We ran DFT-PBEsol on BaSrTi$_{2}$O$_{6}$ (Pm) (under uniaxial strain of +2.25% in the [010] direction, other dimensions fixed) (remark: doubtful: the cells may differ in a second way, such as a distortion that only some of them made, so their differences needn't come from the stated change) and found that its electron effective mass is 0.61 m₀.
We ran TPSS on hexagonal La$_{2}$O$_{3}$ (P$\bar{3}$m1) (remark: doubtful) and found that its electron effective mass is 1.31 m₀.
We ran DFT-r2SCAN on BaPbSr$_{2}$Hf$_{4}$O$_{12}$ (I4/mmm) (+1% equibiaxial strain in (001)) and found that its electron effective mass is 0.83 m₀.
When InGa$_{3}$Se$_{3}$S (P3m1) is calculated with DFT (LDA), the electron effective mass is 0.10 m₀.
When zinc-blende CuCl (F-43m) is calculated with AM05, the electron effective mass is 0.22 m₀. Experiment gives it an electron mass of 0.5 m_e (quoted handbook value).
When CsPbBr2Cl (P4/mmm) (+1.6% biaxial strain in the (100) plane) is calculated with DFT-r2SCAN, the electron effective mass is 0.25 m₀.
When CuAu-ordered Ga$_{2}$PAs (-0.8% equibiaxial strain in (001)) is calculated with PBE+D3, the electron effective mass is 0.06 m₀.
We ran DFT-PBE on GeSi$_{4}$C$_{5}$ (R3m) and found that its electron effective mass is 0.37 m₀.
We ran r2SCAN+D4 on CsS$_{2}$O$_{6}$ (R$\bar{3}$m) and found that its electron effective mass is 0.27 m₀.
We ran DFT-PBEsol on a sheet of Bi5SbTe9 (-1% biaxial strain in its plane) and found that its electron effective mass is 0.09 m₀.
When OsSb$_{2}$ (Pnnm) (under uniaxial strain of -1% in the [100] direction) is calculated with GLLB-SC, the electron effective mass is 0.69 m₀.
When In$_{2}$GaAl$_{2}$Sb$_{5}$ (Cm) (-1.5% equibiaxial strain in (001)) is calculated with DFT-PBEsol, the electron effective mass is 0.04 m₀.
When a two-dimensional (2D) nanosheet of WMoS$_{4}$ (-1.5% equibiaxial in-plane strain) is calculated with DFT-PBE (remark: doubtful), the electron effective mass is 0.70 m₀.
When GaAlSb$_{2}$ (Cm) (under uniaxial strain of +3.6% in the [100] direction, other dimensions fixed) is calculated with DFT-PBE, the electron effective mass is 0.04 m₀.
When SnSi$_{2}$C$_{3}$ (P3m1) is calculated with WC, the electron effective mass is 0.31 m₀.
We ran r2SCAN+D3(BJ) on PbZrBr$_{6}$ (P312) (remark: doubtful) and found that its electron effective mass is 6.87 m₀.